{"compound": "8H-ZnS", "space_group": "P63mc", "system": "(0001)-plane biaxial strain: +0.8%", "method": "Stillinger-Weber (force field)", "volume [Å^3/atom]": 19.9, "expt.": "unstrained ZnS (8-layer polytype, P63mc): volume = 19.71 Å³/atom (diffraction)"}
{"compound": "ordered Cd0.5Zn0.5Te", "space_group": "R3m", "system": "+2% strain along the [11-20] axis, no transverse cell relaxation", "method": "GGA-PBE", "electron effective mass [m_0]": 0.06}
{"compound": "zinc tin nitride (ZnSnN2)", "space_group": "P3m1", "method": "GGA-PBEsol", "volume [Å^3/atom]": 13.4}
{"compound": "niobium tungsten molybdenum silicide (Nb2WMoSi8)", "space_group": "Cmm2", "method": "r²SCAN", "mean density of states in a window of roughly ±0.4 eV centred on EF [states/eV per atom]": 0.254}
{"compound": "Co-Ti compound CoTi", "space_group": "Pm-3m", "method": "GGA-PBEsol", "remark": "doubtful", "electron spin polarization in an energy window around EF [%]": 5.23, "Voigt–Reuss–Hill shear modulus [GPa]": 52.98, "Hill Young's modulus EH [GPa]": 144.8, "max. atomic spin moment ms [Bohr magnetons]": 0.589, "expt.": "shear modulus = 54 GPa, Young's modulus = 143 GPa"}
{"compound": "B2 AgCd", "method": "PET-OMat-S (machine-learned potential)", "volume [Å^3/atom]": 19.5, "expt.": "volume = 18.46 Å³/atom (diffraction)"}
{"compound": "Mn-Fe-Pd-Pt compound MnFePdPt", "space_group": "Pmm2", "method": "GGA-PBEsol", "remark": "not the ground state", "magnetic moment per atom [μB per atom]": 1.82}
{"compound": "α-Sn", "method": "SevenNet-l3i5 (machine-learned potential)", "remark": "without LO-TO splitting", "top zone-centre optical mode [cm-1]": 153, "expt.": "Sn (alpha (diamond cubic), Fd-3m): highest zone-centre phonon = 196.7 cm⁻¹ (film, 300 K, Raman mapping)"}
{"compound": "Y-Au-In compound YAu4In", "space_group": "F-43m", "method": "PET-OMat-S (machine-learned potential)", "Voigt–Reuss–Hill shear modulus [GPa]": 20.44, "Hill Young's modulus EH [GPa]": 57.54, "elastic tensor component C11 [GPa]": 114.5, "elastic tensor component C12 [GPa]": 98.57, "elastic tensor component C44 [GPa]": 37.68}
{"compound": "sodium lanthanum zirconium oxide (NaLaZr2O6)", "space_group": "Fm-3m", "method": "SevenNet-0 (machine-learned potential)", "structural energy difference relative to the Cm form [meV per atom]": 103.8}
{"compound": "CdBiS2Cl", "space_group": "Pnma", "system": "(100)-plane biaxial strain: -1%", "method": "GGA-PBEsol", "maximum distance from Cl to its first-shell neighbors [Å]": 2.664, "strain perpendicular to the (100) plane [%]": 1.173}
{"compound": "W2MoS6", "space_group": "P3m1", "system": "+1.5% biaxial strain in the (0001) plane", "method": "rVV10", "strain energy Es [meV per atom]": 6.715, "avg. in-plane stress (+ = tension) [GPa]": 3.784}
{"compound": "scandium iron oxide (ScFeO3)", "space_group": "R-3", "system": "in the unit cell of GaFeO3", "method": "WC", "magnetic moment per atom [μB per atom]": 0.00}
{"compound": "Ta-Mo compound TaMo", "space_group": "Cmmm", "system": "(100)-plane biaxial strain: +0.75%", "method": "PET-OMat-S (machine-learned potential)", "lowest zone-center optical phonon frequency (negative if imaginary) [cm-1]": 156.9}
{"compound": "bismuth sulfide (Bi2S3)", "system": "two-dimensional crystal, uniaxially strained by +3% along a shortest lattice vector", "method": "LDA", "calculated minimum direct energy gap [eV]": 1.288}
{"compound": "strontium bismuth niobium sulfide (Sr2BiNbS6)", "space_group": "P4/mmm", "method": "GGA-PBE", "formation energy per atom [eV/atom]": -0.95}
{"compound": "Bi5SbSe4Te5", "space_group": "Cm", "system": "(001)-plane biaxial strain: +2.4%", "method": "SevenNet-l3i5+D3(BJ) (machine-learned potential)", "strain energy Es [meV per atom]": 5.286, "avg. in-plane stress (+ = tension) [GPa]": 1.121}
{"compound": "BN", "space_group": "P-6m2", "system": "(0001)-plane biaxial strain: +2%", "method": "r2SCAN+rVV10", "remark": "without LO-TO splitting", "top zone-centre optical mode [cm-1]": 1259, "expt.": "unstrained BN (hexagonal, AA' stacking, P63/mmc): highest zone-centre phonon = 1367 cm⁻¹ (infrared spectroscopy)"}
{"compound": "GeBi2Te4", "system": "two-dimensional crystal, uniaxially strained by +1% along a shortest lattice vector", "method": "PET-MAD-S 1.6 (machine-learned potential)", "strain energy Es [meV per atom]": 0.508, "uniaxial stress (tension positive) [N/m]": 0.693}
{"compound": "BAs", "system": "two-dimensional crystal", "method": "PET-OMAD-S+D3(BJ) (machine-learned potential)", "lowest zone-center optical phonon frequency (negative if imaginary) [cm-1]": 212.8}
{"compound": "tungsten rhenium sulfide (WReS4)", "system": "two-dimensional crystal", "method": "GGA-PBE", "mean density of states in a window of roughly ±0.2 eV centred on EF [states/eV per atom]": 0.463}
{"compound": "Ag-Cu-Sn compound AgCu2Sn", "space_group": "P-6m2", "method": "LDA", "formation energy per atom [eV/atom]": 0.24}
{"compound": "Sc2ZrNbAg4", "space_group": "Pmm2", "method": "GGA-PBEsol", "mean density of states in a window of roughly ±0.2 eV centred on EF [states/eV per atom]": 1.012}
{"compound": "hexagonal-diamond Ge", "space_group": "P63/mmc", "method": "r²SCAN", "volume [Å^3/atom]": 22.9, "expt.": "Ge (Fd-3m): volume = 22.64 Å³/atom (298 K, diffraction)"}